{"compound": "InMnO₃", "space_group": "P6₃/mmc", "system": "neutral Mn-site vacancy, 30-atom supercell", "method": "PBE", "remark": "not the ground state", "density of states within about 0.4 eV of the Fermi level [states/eV per atom]": 0.113, "spin polarisation near the Fermi level [%]": 73.83, "net spin moment of the cell [μB]": 17, "largest spin moment on one atom [μB]": 3.363}
{"compound": "Ga₆PAs₃Sb₂", "space_group": "Cm", "system": "S incorporated on the As sublattice (6-fold site), 16.7% S substitution", "method": "PBEsol", "density of states within about 0.4 eV of the Fermi level [states/eV per atom]": 0.334}
{"compound": "ScLiSn", "space_group": "F4̄3m", "method": "PBEsol", "density of states within about 0.4 eV of the Fermi level [states/eV per atom]": 0.232}
{"compound": "AuMn", "space_group": "Pm3̄m", "system": "neutral Mn on the Au site, 32-atom supercell", "method": "PBE+rVV10L", "density of states within about 0.4 eV of the Fermi level [states/eV per atom]": 0.684, "spin polarisation near the Fermi level [%]": -10.79, "net spin moment of the cell [μB]": 3.886, "largest spin moment on one atom [μB]": 3.767}
{"compound": "Mn₅Pt₃Ni₄", "space_group": "Pm", "method": "LDA", "remark": "not the ground state; doubtful", "density of states within about 0.4 eV of the Fermi level [states/eV per atom]": 1.314, "spin polarisation near the Fermi level [%]": 5.62, "largest spin moment on one atom [μB]": 2.873}
{"compound": "ordered Sn₀.₅Ge₀.₅Se₂", "space_group": "P3̄m1", "system": "neutral Se-site vacancy (next to 3 Sn), 24-atom supercell", "method": "PBE+D3(BJ)", "density of states within about 0.4 eV of the Fermi level [states/eV per atom]": 0.273}
{"compound": "SnPtSe₄", "space_group": "P2/m", "system": "As incorporated on the Se sublattice (next to 1 Pt and 2 Sn), 1 out of 16", "method": "LDA", "density of states within about 0.4 eV of the Fermi level [states/eV per atom]": 0.241}
{"compound": "YSc₂N₃", "space_group": "P3̄m1", "system": "Ge incorporated on the N sublattice (next to 3 Sc and 3 Y), 1 out of 12", "method": "vdW-DF", "density of states within about 0.4 eV of the Fermi level [states/eV per atom]": 0.178}
{"compound": "B5N3As2", "space_group": "R3m", "system": "neutral B-on-As antisite (site 2 of 2), 40-atom cell", "method": "rSCAN", "density of states within about 0.4 eV of the Fermi level [states/eV per atom]": 0.051}
{"compound": "SnSi₄CGe₄", "space_group": "Cm", "method": "GFN1-xTB (tight binding)", "density of states within about 0.4 eV of the Fermi level [states/eV per atom]": 0.102}
{"compound": "WSiC2", "space_group": "P3m1", "system": "neutral W vacancy (site 2 of 2), 32-atom cell", "method": "AM05", "density of states within about 0.4 eV of the Fermi level [states/eV per atom]": 0.302}
{"compound": "ordered CdS₀.₅Se₀.₅", "space_group": "R3̄m", "method": "r²SCAN", "density of states within about 0.4 eV of the Fermi level [states/eV per atom]": 0.168}
{"compound": "ZrTa₂C₃", "space_group": "Immm", "system": "neutral C-site vacancy (site 2 of 2), 30-atom supercell", "method": "PBE", "density of states within about 0.4 eV of the Fermi level [states/eV per atom]": 0.298}
{"compound": "TiGeCSi", "space_group": "P3m1", "system": "neutral native Ge interstitial, 36-atom supercell", "method": "PBEsol", "density of states within about 0.4 eV of the Fermi level [states/eV per atom]": 0.218}
{"compound": "In5AsSb4", "space_group": "R3m", "method": "rSCAN", "density of states within about 0.4 eV of the Fermi level [states/eV per atom]": 0.041}
{"compound": "K₂WCl₆ (potassium hexachlorotungstate(IV))", "space_group": "Fm3̄m", "method": "LDA", "density of states within about 0.4 eV of the Fermi level [states/eV per atom]": 0.701}
{"compound": "Pb2ZrTaO6", "space_group": "P4/mmm", "system": "N substituting for O (next to 2 Ta), 4.17% N", "method": "LDA", "density of states within about 0.4 eV of the Fermi level [states/eV per atom]": 0.327}
{"compound": "MgCu2-type BaPd₂", "system": "Cu incorporated on the Pd sublattice, 1 out of 16", "method": "PBEsol", "remark": "doubtful", "density of states within about 0.4 eV of the Fermi level [states/eV per atom]": 0.329}
{"compound": "hcp titanium", "system": "neutral B interstitial defect, 36-atom supercell", "method": "r2SCAN+rVV10", "density of states within about 0.4 eV of the Fermi level [states/eV per atom]": 1.022}
{"compound": "NaAlSi", "space_group": "P4/nmm", "system": "Ga incorporated on the Si sublattice, 1 out of 8", "method": "LDA", "density of states within about 0.4 eV of the Fermi level [states/eV per atom]": 0.180}
{"compound": "ReMoWO₉", "space_group": "P3m1", "method": "TPSS", "density of states within about 0.4 eV of the Fermi level [states/eV per atom]": 0.139}
{"compound": "ordered MnCoAl₀.₅In₁.₅", "space_group": "Fmmm", "method": "PBE", "density of states within about 0.4 eV of the Fermi level [states/eV per atom]": 0.972, "spin polarisation near the Fermi level [%]": -43.55, "largest spin moment on one atom [μB]": 3.139}
{"compound": "IrMoO₅", "space_group": "Amm2", "system": "neutral Ir-site vacancy, 28-atom supercell", "method": "PBE", "density of states within about 0.4 eV of the Fermi level [states/eV per atom]": 0.272}
{"compound": "ordered Hf₀.₇₅Zr₀.₂₅N", "space_group": "Pm3̄m", "system": "neutral Hf-site vacancy, 32-atom supercell", "method": "r²SCAN", "density of states within about 0.4 eV of the Fermi level [states/eV per atom]": 0.282}
{"compound": "HfMoN2", "space_group": "P-6m2", "system": "Zr substituting for Hf, 25% Zr", "method": "PBE+SOC", "remark": "doubtful: differences from other cells or methods may come from unequal k-meshes, smearings or other settings", "density of states within about 0.4 eV of the Fermi level [states/eV per atom]": 0.549}
{"compound": "zinc-blende Sn₀.₅Ge₀.₅", "system": "Al incorporated on the Sn sublattice, 1 out of 16", "method": "PBE", "remark": "doubtful", "density of states within about 0.4 eV of the Fermi level [states/eV per atom]": 0.119}
{"compound": "δ-hafnium nitride", "method": "LDA", "density of states within about 0.4 eV of the Fermi level [states/eV per atom]": 0.292, "shear modulus (Hill average) [GPa]": 178.9, "Young's modulus (Hill average) [GPa]": 448.6, "elastic constant C11 [GPa]": 693.8, "elastic constant C12 [GPa]": 107.9, "elastic constant C44 [GPa]": 127.2, "experiment": "shear modulus 174 GPa (rock salt), Young's modulus 464 GPa (NaCl type), C11 679 GPa (rock salt), C12 119 GPa (295 K, neutron scattering), C44 150 GPa (295 K, neutron scattering)"}
{"compound": "ordered GeTe₀.₅S₀.₅Se", "system": "2D form", "method": "r²SCAN", "density of states within about 0.4 eV of the Fermi level [states/eV per atom]": 0.263}
{"compound": "TiTa2Al9", "space_group": "C2/m", "method": "PBE", "density of states within about 0.4 eV of the Fermi level [states/eV per atom]": 0.260}
{"compound": "hcp platinum", "space_group": "P6₃/mmc", "method": "PBEsol", "remark": "doubtful", "density of states within about 0.4 eV of the Fermi level [states/eV per atom]": 1.612}
{"compound": "ordered W₀.₇₅Mo₀.₂₅B₂", "space_group": "P3m1", "system": "O incorporated on the B sublattice (site 6 of 8), 12.5% O substitution", "method": "PBE", "density of states within about 0.4 eV of the Fermi level [states/eV per atom]": 0.319}
{"compound": "ZrNbN2", "space_group": "Pmma", "system": "O substituting for N (next to 2 Nb and 4 Zr), 25% O", "method": "WC", "density of states within about 0.4 eV of the Fermi level [states/eV per atom]": 0.310}